Calculated properties

compound & symmetry & system & theory & remark & calculated band gap E$_{g}$ [eV] & measured \\
\hline
RbKMg$_{6}$Cd$_{2}$P$_{6}$ & No. 42 & - & RS-DDH & - & 2.0 & - \\
(010)-oriented intermetallic Ti$_{4}$MoBi surface & No. 12 & 5.1 Å film & r2SCAN+SOC & - & 0.0 & - \\
cesium platinum fluoride CsPtF$_{6}$ & - & (11-20) film, about 8 Å thick (on the ordered crystal's own axes) & DFT-PBEsol & - & 0.0 & - \\
Ba2CdP2 & Ibam & - & PBEsol+D3(BJ) & - & 0.9 & - \\
(100) tetragonal Sr₂FeMoO₆ surface & I4/m, tetragonal & film 5.5 angstroms in thickness & PBEsol+SOC & doubtful: the gap is so narrow that the bands may be crossed or inverted & 0.0 & bulk Sr2FeMoO6 (tetragonal double perovskite, I4/m): band gap = 0 eV (metallic, no gap) \\
calcium rhodium silicide CaRhSi & No. 129 & (101) face, 14.0 Å film & HISS & - & 0.0 & - \\
Hf$_{3}$PAs & No. 63 & - & DFT-r2SCAN & - & 0.0 & - \\
magnesium zirconium nitride MgZr$_{2}$N & No. 160 & (11$\bar{2}$0) face, 6.5 Å film & r2SCAN+rVV10 & - & 0.0 & - \\
sodium silver iodide Na$_{4}$AgI$_{5}$ & No. 166 & (11$\bar{2}$0) face, 8.9 Å film & DFT (LDA) & - & 2.7 & - \\
CaCuAsF & No. 129 & - & DFT-r2SCAN & - & 0.0 & - \\
intermetallic Mg$_{2}$Sc$_{2}$RhAg$_{3}$ & No. 139 & - & DFT-HSE06 & - & 0.0 & - \\
intermetallic HfPd$_{2}$Au & No. 123 & - & DFT-HSE06 & - & 0.0 & - \\
Cu2GeS3 & Imm2 & (100) surface, 5.6 Å film & N12 & doubtful: the gap is so narrow that the bands may be crossed or inverted & 0.1 & bulk Cu2GeS3 (Cc): band gap = 1.59 eV (exciton photoluminescence) \\
strontium rhodium germanide SrRhGe$_{3}$ & No. 107 & (100) face, 6.6 Å film & DFT-HSE06 & - & 0.0 & - \\
intermetallic Nb$_{3}$Au & No. 123 & - & DFT-HSE06 & - & 0.0 & Nb3Au (A15, Pm-3n): band gap = 0 eV (a metal, no gap) \\
cesium rubidium selenide Cs$_{3}$RbSe$_{12}$ & No. 1 & - & HSEsol & - & 1.9 & - \\